Simulation summary

NaLiZnSe2 (space group P3m1)
functional: PET-OMat-S (machine-learned potential)
remark: without LO-TO splitting
highest phonon wavenumber at q = 0 (without LO–TO splitting): 365 cm^-1

Cd3Hg2S4Te (space group Imm2), (100) biaxial strain, ε = +1.5%
functional: r2SCAN
remark: without LO-TO splitting
highest phonon wavenumber at q = 0 (without LO–TO splitting): 265 cm^-1

CsLiAg2Te2 (space group P-3m1)
functional: PBEsol
remark: without LO-TO splitting
highest phonon wavenumber at q = 0 (without LO–TO splitting): 223 cm^-1

LiAgSe (space group F-43m), at the lattice parameters of LiAgTe
functional: LDA
remark: without LO-TO splitting
highest phonon wavenumber at q = 0 (without LO–TO splitting): 177 cm^-1

Ba2Pt2Zn (space group Immm)
functional: PBEsol
remark: without LO-TO splitting
highest phonon wavenumber at q = 0 (without LO–TO splitting): 177 cm^-1

Si3H12GaN (space group R3m)
functional: vdW-DF2
remark: without LO-TO splitting
highest phonon wavenumber at q = 0 (without LO–TO splitting): 2241 cm^-1

Ba4PoTe3 (space group Pm-3m)
functional: r2SCAN
remark: without LO-TO splitting
highest phonon wavenumber at q = 0 (without LO–TO splitting): 97 cm^-1

Te2Se (space group P63mc), +3% uniaxial deformation along [1-100]
functional: LDA
remark: without LO-TO splitting
highest phonon wavenumber at q = 0 (without LO–TO splitting): 191 cm^-1

ZrSnO4 (space group I41md)
functional: PBEsol
remark: without LO-TO splitting
highest phonon wavenumber at q = 0 (without LO–TO splitting): 754 cm^-1

indium(I) sulfide (space group P-3m1)
functional: PBEsol
remark: without LO-TO splitting
highest phonon wavenumber at q = 0 (without LO–TO splitting): 136 cm^-1

SrAuO2 (space group P4/mmm)
functional: PET-OMAD-S (machine-learned potential)
remark: without LO-TO splitting
highest phonon wavenumber at q = 0 (without LO–TO splitting): 535 cm^-1

AuSeCl (space group P-1)
functional: r2SCAN+D3(BJ)
remark: without LO-TO splitting
highest phonon wavenumber at q = 0 (without LO–TO splitting): 346 cm^-1

Cu3S2 (space group R32), at the lattice parameters of Pd3S2
functional: HSE06
remark: without LO-TO splitting
highest phonon wavenumber at q = 0 (without LO–TO splitting): 248 cm^-1

Li2NaInCl6 (space group R3), under biaxial strain of -2.4% in the (10-10) plane, other dimensions fixed
functional: PBEsol
remark: without LO-TO splitting
highest phonon wavenumber at q = 0 (without LO–TO splitting): 308 cm^-1

BeCd2ZnS4 (space group R3m)
functional: r2SCAN
remark: without LO-TO splitting
highest phonon wavenumber at q = 0 (without LO–TO splitting): 608 cm^-1

B3PAsSb (space group P3m1), (0001) biaxial strain, ε = -0.75%
functional: PET-MAD-S 1.6 (machine-learned potential)
remark: without LO-TO splitting
highest phonon wavenumber at q = 0 (without LO–TO splitting): 799 cm^-1

Rb2SrCd2O4 (space group C2/m), on the lattice of Rb2BaCd2O4
functional: PBEsol
remark: without LO-TO splitting
highest phonon wavenumber at q = 0 (without LO–TO splitting): 454 cm^-1

CsRbLi4BiSb (space group Pmm2)
functional: HSE06
remark: without LO-TO splitting
highest phonon wavenumber at q = 0 (without LO–TO splitting): 390 cm^-1

titanium monoxide (space group P-62m), (0001) biaxial strain, ε = +3%
functional: GFN1-xTB (tight binding)
remark: without LO-TO splitting
highest phonon wavenumber at q = 0 (without LO–TO splitting): 427 cm^-1

VFeRhPt (space group Pmmm), -0.5% uniaxial strain along [001]
functional: PBEsol
remark: doubtful; without LO-TO splitting
highest phonon wavenumber at q = 0 (without LO–TO splitting): 230 cm^-1

BiMoN3 (space group Cmcm), (001) biaxial strain, ε = -3%
functional: WC
remark: without LO-TO splitting
highest phonon wavenumber at q = 0 (without LO–TO splitting): 872 cm^-1

K2FeGeTe4 (space group I-42m), +1% [001] uniaxial strain, lateral dimensions fixed
functional: r2SCAN
remark: without LO-TO splitting
highest phonon wavenumber at q = 0 (without LO–TO splitting): 255 cm^-1

ZnAgAl2 (space group P4/mmm)
functional: PBEsol
remark: without LO-TO splitting
highest phonon wavenumber at q = 0 (without LO–TO splitting): 231 cm^-1

ZnS (space group P3m1), +3.6% shear strain between [0001] and [1-100]
functional: PBEsol
remark: without LO-TO splitting
highest phonon wavenumber at q = 0 (without LO–TO splitting): 338 cm^-1
expt.: unstrained ZnS (F-43m): highest zone-centre phonon 276.9 cm⁻¹ (inelastic neutron scattering at room temperature)